Simulation summary

Compound & Symmetry & Functional & Remark & Result & experiment \\
\hline
monoclinic CuO & C2/c, No. 15 & rVV10 & - & formation enthalpy -0.7 eV per atom & formation enthalpy = -157.3 kJ/mol (tenorite, 298 K) \\
cyanospinel K₂CdC₄N₄ & - & revTPSS & - & average volume per atom 25 Å^3/atom & volume = 24.06 Å³/atom (diffraction) \\
tetragonal ZnCu₂GeSe₄ & I4̄, No. 82 & r2SCAN+D4 & - & formation enthalpy -0.4 eV per atom & - \\
wolframite-type MoMgO₄ & - & DFT-HSE06 & - & formation enthalpy -2.3 eV per atom & MoMgO4 (C2/m): formation enthalpy = -335.5 kcal/mol (298 K) \\
monoclinic Pt₃Ta & P2₁/m, No. 11 & PBE+D3 & - & cell length a 4.881 angstrom; lattice constant b 5.548 angstrom; c-axis length 9.295 angstrom; beta 100.64 ° & - \\
cubic MnRbF₃ & - & DFT-HSE06 & - & high-frequency dielectric constant 2.25 & electronic permittivity = 2.09 (single crystal, infrared reflectivity at room temperature) \\
sulvanite VCu₃S₄ & - & revPBE & the highest polar mode's & TO phonon wavenumber at the Brillouin zone centre 431 cm-1 & - \\
cubic CuF & F4̄3m, No. 216 & optB86b-vdW & - & formation enthalpy -0.8 eV per atom & - \\